First-principles data

## Ba2CoGa (R3m)
rev-vdW-DF2 results
cell volume per atom: 34.4 Å^3/atom

## Sc₂Co₃Ga (R-3m)
HSE03 results
cell volume per atom: 13.9 Å^3/atom

## SrScAl₂ (Amm2)
hybrid DFT (HSE06) results
remark: without LO-TO splitting
top zone-centre optical mode: 336 1/cm

## Sc₄Zn₃Si (R-3m)
PET-MAD-S 1.6 (machine-learned potential) results
cell volume per atom: 18.2 Å^3/atom

## InGaBSb3 (Cm)
DFT-LDA results
remark: doubtful: it includes the strain energy of another functional's geometry
formation energy from the elements: 0.16 eV atom⁻¹

## ordered HgS₀.₇₅Te₀.₂₅ (P3m1)
DFT (PBEsol) results
calculated bandgap energy: 0.00 eV

## LaY₃O₆ (Cm)
HISS results
mixing energy relative to La₂O₃ and Y₂O₃ in the P-3m1 structure: 21.16 meV per atom

## CaPdZnGe (R3m)
PET-MAD-S 1.6 (machine-learned potential) results
formation energy from the elements: -0.58 eV atom⁻¹

## MnTeF (P3m1)
r2SCAN+rVV10 results
remark: not the ground state
calculated bandgap energy: 0.00 eV

## Zr₂VMn (R-3m)
DFT (PBEsol) results
compression modulus: 133 GPa

## Ca₃PBr₃ (Pm-3m), in the unit cell of Ca₃AsBr₃
DFT (PBEsol) results
calculated smallest valence-to-conduction band gap at the same k-point: 1.565 eV

## Mn₃Ga (Fm-3m)
r2SCAN-L results
magnetic moment per atom: 0.00 μB per atom
experiment: Mn3Ga (cubic D0_3, Fm-3m): saturation moment per atom 0.133 μB (film, 300 K, on V-buffered MgO, possible atomic disorder)

## BaSrLuAsO₆ (F-43m)
MACE-MPA-0 (machine-learned potential) results
Debye temperature derived from elastic moduli: 488.2 K

## Au5Ni (P4/mmm)
hybrid DFT (HSE06) results
cell volume per atom: 16.3 Å^3/atom

## Cs₂LiAlCl₆ (Fm-3m)
DFT (r2SCAN) results
electron band mass: 0.54 m0

## CuAu-ordered CuInS₂ (P-4m2), +1.5% (110) biaxial strain
hybrid DFT (HSE06) results
remark: without LO-TO splitting
top zone-centre optical mode: 304 1/cm
experiment: unstrained CuInS2 (I-42d): highest zone-centre phonon 328 cm⁻¹ (infrared spectroscopy)

## MgCu₂Zn₄ (I4/mmm)
vdW-DF2 results
cell volume per atom: 16.5 Å^3/atom

## Cd2HgZn3Se6 (P3m1), on the lattice of Cd2HgZn3S6
hybrid DFT (HSE06) results
calculated bandgap energy: 1.57 eV

## ordered In₀.₅Ga₀.₅Sb (P3m1)
DFT (r2SCAN) results
remark: doubtful
c-axis κ_lat at 300 K: 8.639 W m-1 K-1
experiment: In0.5Ga0.5Sb (alloy, F-43m): thermal conductivity 0.053 W/(cm K), or 5.3 W/(m K) (polycrystal, 300 K)

## In₂Ga₂AsP₃ (R3m)
DFT (r2SCAN) results
cell volume per atom: 23.8 Å^3/atom

## Cs₂YbCl₄ (I4/mmm)
SevenNet-0+D3(BJ) (machine-learned potential) results
cell volume per atom: 35.0 Å^3/atom

## Zn₂HgGe₃As₆ (C2)
r2SCAN+SOC results
remark: doubtful: it includes the strain energy of another functional's geometry
formation energy from the elements: -0.12 eV atom⁻¹

## L21 YAg₂In
DFT (r2SCAN) results
a-axis length: 6.953 angstrom
density: 8.290 g/cm^3
average nearest-neighbour interatomic distance: 3.011 angstrom
experiment: a = 6.914 Å (diffraction)

## LiNaAg₂I₄ (I-42m)
r2SCAN+rVV10 results
electron band mass: 0.28 m0